DFT results

ordered Sc0.5Ga0.5N (P4/mmm) / DFT-PBEsol / K_0 208 GPa
LuGa2AlO6 (R3) / DFT-PBEsol / computed bandgap energy 3.12 eV
In4GaP5 (I-4m2) / DFT-PBE / elastic constant C33 93.50 GPa / elastic constant C44 44.03 GPa / ν_VRH 0.269 / empirical Vickers hardness estimate 5.117 GPa / polycrystalline longitudinal sound velocity 4.888 km s⁻¹ / transverse wave speed c_T in a polycrystalline solid 2.747 km s⁻¹
La2SnN2S2 (P-6m2) / PET-MAD-S 1.6 (machine-learned potential) / lowest zone-centre optic mode frequency (negative when imaginary) 23.52 cm⁻¹
Ta4Ti3C7 (Cm), -3% biaxial strain in the (001) plane / SevenNet-0 (machine-learned potential) / atomic volume 10.5 A^3/atom
Sc2BiNiO6 (R3) / DFT-PBEsol / formation energy per atom -2.25 eV per atom
ordered ReS0.25Te1.75 (P3m1) / DFT-HSE06 (remark: doubtful) / total magnetic moment per atom 0.25 μ_B/atom
Mg2SnGeN4 (Pc) / PET-OMat-S (machine-learned potential) / G_H 73.29 GPa / Hill-averaged Young's modulus 184.5 GPa / ν_VRH 0.259 / polycrystalline longitudinal sound velocity 6.952 km s⁻¹ / transverse wave speed c_T in a polycrystalline solid 3.966 km s⁻¹ / Debye temperature Θ_D from the average sound velocity 555.4 K
Ag3CdNiSe4 (P-43m), spins ferromagnetic / revPBE / computed bandgap energy 0.00 eV
ordered Ga0.5Al0.5N (Cm) / DFT-r2SCAN / formation energy per atom -1.14 eV per atom
Sc2Ta2Al3 (P6/mmm) / PET-OMat-S (machine-learned potential) / K_0 108 GPa
CdI2, two-dimensional crystal, -1% biaxial strain in its plane / DFT-r2SCAN / ionisation energy 6.62 eV
M'-YTaO4 / DFT-PBE / direction-averaged hole mass m_h (harmonic mean) 2.101 m_0
BaSn3O4, two-dimensional crystal / DFT-PBEsol / computed min. direct gap 1.855 eV
SiPdGe (P4/nmm) / PET-OMAD-S (machine-learned potential) / lowest zone-centre optic mode frequency (negative when imaginary) -127.7 cm⁻¹
MnFeCo3Ni3 (P-4m2) / DFT-PBEsol / atomic volume 10.6 A^3/atom
Ga3PAsSb (P3m1) / r2SCAN+rVV10 / atomic volume 23.6 A^3/atom
K6NbAsSe8 (R3) / PET-MAD-S 1.6 (machine-learned potential) (remark: without LO-TO splitting) / maximum zone-center phonon frequency (no LO-TO splitting) 325 cm⁻¹
PbCdS2 (P4/mmm) / DFT (LDA) / atomic volume 22.2 A^3/atom
NaMnBi (P4/nmm), +1.5% biaxial strain in the (110) plane, other dimensions held / TASK / computed min. direct gap 1.575 eV
SrCaRu2O6 (I-42m), +2% uniaxial strain along [100], other dimensions held / DFT (LDA) / DOS near E_F (about ±0.2 eV) 0.819 states/eV per atom / strain-induced change in total energy 2.887 meV atom⁻¹ / uniaxial stress (+ tensile, − compressive) 4.727 GPa
vacancy-ordered double perovskite Cs2TeCl6 / DFT-PBEsol / K_0 11 GPa
C, sheet, +1% uniaxial strain in its plane, at right angles to a shortest lattice vector / DFT (LDA) / vacuum work function 4.52 eV
Cu2Te (Fm-3m) / DFT-PBE / formation energy per atom 0.14 eV per atom [measured: Cu2Te (phase not stated): formation enthalpy = -10 kcal/mol (298 K)]
Na2TaNbO6 (P4/mmm), -4.5% biaxial strain in the (001) plane / DFT-PBEsol (remark: doubtful) / direction-averaged hole mass m_h (harmonic mean) 1.583 m_0
ordered W0.75Mo0.25S2 (P-6m2), -2.25% biaxial strain in the (0001) plane / PET-MAD-S 1.6+D3(BJ) (machine-learned potential) / atomic volume 17.3 A^3/atom
rock-salt AgCl (Fm-3m) / DFT (LDA) / computed min. direct gap 2.651 eV [measured: smallest direct gap = 5.1 eV (roughly, at an unstated temperature, from the absorption edge)]
InGaAl2O6 (Cm), +1.5% biaxial strain in the (100) plane / DFT-PBEsol / atomic volume 11.1 A^3/atom
Fe2Pt2Pd3 (I4/mmm) / MACE-MPA-0 (machine-learned potential) / G_H 55.64 GPa / Hill-averaged Young's modulus 150.9 GPa / elastic constant C11 264.2 GPa / elastic constant C12 91.06 GPa / elastic constant C13 165.1 GPa / elastic constant C33 199.3 GPa
ordered Sn0.5Ge0.5 (Pmm2) / DFT-r2SCAN (remark: doubtful) / DOS near E_F (about ±0.2 eV) 0.059 states/eV per atom
ScBi2FeO6 (R3), at 20 GPa / WC / computed bandgap energy 0.00 eV
tetragonal BaO2, +1.8% shear strain between [001] and [100] / LAK / average electron effective mass 0.58 m_0